| crystal | symmetry | system | functional | remark | result | experiment |
|---|---|---|---|---|---|---|
| manganese aluminum germanide | - | thin film exposing the (001) face, around 12 angstroms thick, outermost aluminum swapped out for indium | DFT-PBE | - | WF 4.5 eV | - |
| tetragonal Fe3PtPd2(1 1 0) | P4/mmm | thickness t = 7.7 Å | EAM (force field) | - | γ_surf 2.0 J m-2 | - |
| cubic TaNiSi(1 1 0) | F-43m | thickness t = 4.0 Å | DFT-PBE | doubtful: it includes the strain energy of another functional's geometry | γ_surf 2.0 J m-2 | - |
| MgZn2O3 | C2/m | - | PBE+D3(BJ) | doubtful: it includes the strain energy of another functional's geometry | enthalpy of formation -1.8 eV per atom | - |
| 2H-SnS2 | P-3m1 | sheet, 3 layers | r²SCAN+D3(BJ)-ATM | - | ionization energy 7.1 eV | SnS2 (P-3m1): ionisation energy 6.44 eV (single crystal, 300 K, slight surface contamination, possible band bending, XPS) |
| tetragonal calcium zirconium oxide | I4/mcm | - | DFT-PBEsol | - | V/N 13 A^3/atom | CaZrO3 (Pm-3m): volume 12.99 Å³/atom (diffraction) |
| Ga2AlN3 | Imm2 | (010) surface, 14.3 Å film | DFT-r2SCAN | - | electron affinity (EA) 3.6 eV | - |
| D019 WCo3(0001) | - | thickness t = 8.2 Å | DFT-PBE | - | mean NN distance 2.452 Å; film thickness t from the outermost nuclear positions 6.121 Å; shortest interatomic distance 2.445 Å | - |
| MnP-type platinum silicide | - | Al substituting for Si (Al_{Si}), 6.25% Al doping | DFT-r2SCAN | - | DOS near EF (about ±0.4 eV) 0.219 states/eV per atom | - |
| cubic ordered Sn0.5Ge0.5(1 1 0) | F-43m | hydrogen-terminated film, 8.6 Å thick | DFT-PBE | - | electron affinity (EA) 4.0 eV | - |
| hcp aluminum(10-10) | - | thickness t = 12.4 Å | revPBE | - | γ_surf 0.8 J m-2 | Al (Fm-3m): mean surface energy 1.14 J/m² (in ultra high vacuum or helium) |
| cubic NbCoPb(1 1 0) | F-43m | thickness t = 6.3 Å | DFT-PBEsol | - | γ_surf 2.0 J m-2 | - |